DFT results

compound & symmetry & system & experiment & method & remark & result \\
\hline
PdBr$_2$ & No. 205 & - & PdBr2 (C2/c): volume 27.39 Å³/atom (diffraction) & PET-OMAD-S (machine-learned potential) & - & V/N 21.6 A^3/atom \\
CoTi2Se4 & C2/m & - & - & HSE06 & doubtful: it includes the strain energy of another functional's geometry & ΔE$_f$ -1.09 eV/atom \\
Al$_{3}$GaInSb$_{5}$ & R3m & under biaxial strain of +3% in the (0001) plane & - & HSE06 & - & calculated bandgap 0.47 eV \\
ordered Bi$_{2}$S$_{0.5}$Se$_{0.5}$Te$_{2}$ & Cm & - & - & evGW0@PBEsol & - & calculated bandgap 0.98 eV \\
C$_8$H$_{10}$N$_2$O$_6$ & No. 1 & 3 GPa & - & r²SCAN+rVV10 & - & calculated minimum direct band gap 2.517 eV \\
MgLa$_4$Ag$_2$Zn & No. 166 & lattice parameters set to MgSc$_4$Ag$_2$Zn values & - & vdW-DF2 & - & calculated bandgap 0.00 eV \\
C$_2$HgN$_2$O$_2$ & No. 12 & - & - & r²SCAN+D3(BJ) & doubtful & directional harmonic mean hole mass ⟨1/m$_h$*⟩⁻¹ 1.563 m_e \\
Mg2MnCl6 & C2/m & spins alternating (110) planes & - & r²SCAN+rVV10 & - & V/N 22.0 A^3/atom \\
Rb$_2$SiH$_5$F & No. 107 & - & - & HSE06 & - & V/N 15.6 A^3/atom \\
Ba$_4$TeSI$_2$ & No. 74 & - & - & MACE-MPA-0 (machine-learned potential) & - & Hill shear modulus 13.04 GPa; E$_{VRH}$ 33.54 GPa; frequency of the highest optical mode at Γ in the computed cell 151.3 1/cm; total energy with respect to the P2/m-ordered phase 10.67 meV/atom; VRH Poisson's ratio 0.286; polycrystalline longitudinal elastic wave velocity v$_l$ 2.985 km/s \\
NaCuZrO$_3$ & No. 63 & - & - & r2SCAN & - & electron band mass 1.00 m_e \\
PdAl$_2$ & No. 225 & - & - & SevenNet-l3i5 (machine-learned potential) & - & V/N 17.5 A^3/atom \\
A15 Nb3Pt & Pm-3n & - & - & LDA & - & density of states within about 0.2 eV of the Fermi energy 1.303 states/eV per atom \\
Ge$_3$PO$_4$F$_3$ & No. 1 & - & - & PBEsol & - & V/N 16.2 A^3/atom \\
P & Im-3m & - & - & LDA & - & density of states within about 0.2 eV of the Fermi energy 0.466 states/eV per atom; avg. Fermi velocity v$_F$ 16.00 10⁵ m/s \\
YRu$_3$AlAs & No. 187 & - & - & HSE06 & - & V/N 16.5 A^3/atom \\
Ta$_4$CrW$_3$N$_4$ & No. 107 & +1.5% equibiaxial strain in (001) & - & HSE06 & - & density of states within about 0.4 eV of the Fermi energy 0.240 states/eV per atom; strain energy per atom 11.80 meV/atom; mean in-plane stress (negative in compression) 10.30 GPa \\
Zn$_2$Pb$_4$I$_{11}$Br & No. 6 & - & - & DD-r²SCANH+SOC & - & calculated minimum direct band gap 2.312 eV \\
Sr$_2$ZrTiO$_6$ & No. 225 & - & - & mTASK & - & electron band mass 0.68 m_e \\
LiSrHfNbO$_6$ & No. 216 & - & - & PBEsol & without LO-TO splitting & highest phonon wavenumber at q = 0 (without LO–TO splitting) 910 1/cm \\
Ba2TaPt4Si3 & P-4m2 & - & - & PBEsol & - & K$_0$ 125 GPa \\
VMo$_3$S$_7$Se & No. 8 & uniaxial [001] strain of -2% & - & r²SCAN+D3(BJ) & - & density of states within about 0.4 eV of the Fermi energy 0.294 states/eV per atom; strain energy per atom 4.690 meV/atom; uniaxial tensile stress (negative in compression) -4.215 GPa \\
Ca$_4$Sn$_2$S$_3$O$_5$ & No. 6 & under biaxial strain of +1% in the (001) plane, other dimensions fixed & - & PBEsol & - & strain energy per atom 1.717 meV/atom; mean in-plane stress (negative in compression) 1.820 GPa \\
TiMnAg$_6$ & No. 123 & - & - & MACE-MPA-0 (machine-learned potential) & - & V/N 17.7 A^3/atom \\